rhombohedral HfInSe2 [R-3m] by RPA@r2SCAN => formation energy -1.01 eV per atom
tetragonal CaCu2Zn2B [P4/mmm] by AM05 => density of states within about 0.2 eV of the Fermi level 0.258 states/eV per atom
orthorhombic MnCo [Pmma], -0.5% biaxial strain in the (001) plane by DFT-r2SCAN => lowest optical phonon at the zone centre (negative if imaginary) 158.2 cm⁻¹
tetragonal LiKSO4 [I-4] by r2SCAN+D3(BJ) (remark: doubtful) => hole mass (harmonic mean over directions) 7.038 m_e
monoclinic Ga2Al3Sb5 [C2] by DFT-r2SCAN => density 4.702 g/cm³, mean distance to the nearest neighbour 2.665 Å, lattice constant a 13.78 Å, lattice constant b 6.165 Å, lattice constant c 9.747 Å, β of the conventional cell 135.0 °
orthorhombic NaCuSe [Cmcm], at 6 GPa by DFT-r2SCAN => volume 18.4 Å³ per atom; vs experiment: NaCuSe (P4/nmm) at ambient pressure: volume = 19.11 Å³/atom (diffraction)
tetragonal Nb2Tl [I4/mmm] by PBEsol+SOC => density of states within about 0.2 eV of the Fermi level 0.880 states/eV per atom, mean Fermi velocity 3.114 10⁵ m/s
monoclinic SrCa5Sb3At3 [Cm], at 6 GPa by WC => computed band gap 0.69 eV
NbZn2Ga [P4/mmm] by BEEF-vdW => formation energy -0.24 eV per atom
monoclinic NaAsS2 [Pm] by DFT-PBEsol (remark: without LO-TO splitting) => highest zone-center phonon 409 cm⁻¹
beta-Ga2O3 [C2/m], +3% biaxial strain in the (010) plane by vdW-DF3-opt1 => computed band gap 1.76 eV; vs experiment: unstrained Ga2O3 (beta, monoclinic, C2/m): band gap = 4.6 eV (powder, 300 K, diffuse reflectance)
cubic Sc2PdAg [Fm-3m] by DFT-HSE06 => formation energy -0.66 eV per atom
orthorhombic Rb2VCl3F [Immm] by DFT-HSE06 (remark: not the ground state; without LO-TO splitting) => highest zone-center phonon 340 cm⁻¹
tetragonal Ni6AlSi [P4/mmm] by DFT-r2SCAN => lattice constant a 3.497 Å, lattice constant c 6.986 Å, density 7.917 g/cm³, mean distance to the nearest neighbour 2.446 Å
tetragonal Ta2Mn [I4/mcm] by HISS (remark: doubtful) => volume 17.1 Å³ per atom
D022 VNi3 [I4/mmm], +1.6% uniaxial strain along [001] by DFT-r2SCAN => mean transverse strain -0.549 %